Computed values

MnNiP in P-62m / MS2 / density of states within about 0.2 eV of the Fermi level: 0.558 states/eV per atom / spin polarisation near the Fermi level: -19.78 % / largest spin moment on one atom: 2.639 μB
V3Mn3Sn2 in Amm2, -0.8% biaxial strain in the (001) plane / PBEsol / density of states within about 0.2 eV of the Fermi level: 0.895 states/eV per atom / spin polarisation near the Fermi level: 25.63 % / largest spin moment on one atom: 1.431 μB / energy relative to the unstrained cell: 1.358 meV/atom / mean in-plane stress, positive in tension: -1.829 GPa
LaIr3Si2 in P6/mmm, at 5 GPa / LDA / density of states within about 0.2 eV of the Fermi level: 0.243 states/eV per atom
YOs3Pb2 in No. 191, under 3 GPa / r2SCAN / density of states within about 0.2 eV of the Fermi level: 1.208 states/eV per atom
FeCoB2 in No. 119 / PBE / density of states within about 0.2 eV of the Fermi level: 0.518 states/eV per atom / spin polarisation near the Fermi level: -46.68 % / largest spin moment on one atom: 1.609 μB
RbPdIn in No. 216, under 1.5 GPa / MS2 / density of states within about 0.2 eV of the Fermi level: 0.525 states/eV per atom / mean Fermi velocity: 4.500 10⁵ m/s
B1 erbium monosulfide / revPBE (remark: not the ground state) / density of states within about 0.2 eV of the Fermi level: 3.681 states/eV per atom / mean Fermi velocity: 0.561 10⁵ m/s / spin polarisation near the Fermi level: -93.52 % / largest spin moment on one atom: 2.364 μB
BiSbTe3 in No. 71 / PBEsol / density of states within about 0.2 eV of the Fermi level: 0.632 states/eV per atom
NiAs-type CrSe in P63/mmc / LDA (remark: not the ground state) / density of states within about 0.2 eV of the Fermi level: 0.534 states/eV per atom / mean Fermi velocity: 3.395 10⁵ m/s / spin polarisation near the Fermi level: 41.72 % / largest spin moment on one atom: 3.981 μB [experimental value: ordered moment 2.9 μB (powder, for Cr, in the basal plane, neutron diffraction)]
NbMoPt6 in P-6m2 / optB88-vdW / density of states within about 0.2 eV of the Fermi level: 0.598 states/eV per atom
Cu2NF in No. 115 / r2SCAN / density of states within about 0.2 eV of the Fermi level: 0.317 states/eV per atom / mean Fermi velocity: 3.600 10⁵ m/s
IrPt3Ge2Si2 in Pm, +3% biaxial strain in the (001) plane / rev-vdW-DF2 / density of states within about 0.2 eV of the Fermi level: 0.287 states/eV per atom / energy relative to the unstrained cell: 23.03 meV/atom / mean in-plane stress, positive in tension: 7.308 GPa